| crystal | space group | case | theory | remark | result | experimental value |
|---|---|---|---|---|---|---|
| RbUO3Cl | No. 11 | +3% uniaxial strain along [100] | r2SCAN meta-GGA | - | minimum optical phonon frequency ω_min at the Γ point (imaginary modes negative) 38.77 1/cm; orientationally averaged electronic relative permittivity εr,∞ 3.285; n∞ (orientational average) 1.813 | - |
| ZrMnCoSn | No. 216 | - | PET-OMat-S (machine-learned potential) | - | Voigt–Reuss–Hill shear modulus 85.89 GPa; E_VRH 216.0 GPa; C11 267.5 GPa; C12 88.72 GPa; C44 83.65 GPa; polycrystalline Poisson's ratio ν (Hill average) 0.257 | - |
| CS14 | No. 166 | at 3 GPa | rVV10 | - | computed energy band gap 2.06 eV | - |
| Ba2PtIrSb2 | No. 187 | - | r2SCAN meta-GGA | - | atomic volume 29.6 Å3/atom | - |
| Ba2Pd3O5 | No. 65 | - | HSE06 hybrid DFT | doubtful | computed energy band gap 0.85 eV | - |
| Cr2TaNbC4 | No. 65 | - | HISS | - | magnetic moment per atom 0.66 μ_B/atom | - |
| cubic BaFeO3 | Pm-3m | - | MACE-MPA-0 (machine-learned potential) | - | atomic volume 13.1 Å3/atom | BaFeO3 (R3m): volume = 13.08 Å³/atom (293 K, diffraction) |
| CsPH | No. 12 | on the lattice of CsAsH | r²SCAN50 | - | computed energy band gap 3.59 eV | - |
| ordered Mg0.5Cd0.5O | No. 59 | - | DFT (PBEsol) | - | directionally averaged hole effective mass (harmonic mean) 1.294 m₀ | - |
| Ni2In | No. 63 | - | DFT (PBEsol) | - | enthalpy of formation -0.08 eV per atom | - |
| In3Te4 | No. 166 | - | HSE06+D3(BJ) | - | atomic volume 29.0 Å3/atom | - |
| InB7N8 | No. 44 | - | rev-vdW-DF2 | - | density of states within about 0.4 eV of the Fermi energy 0.047 states/eV per atom | - |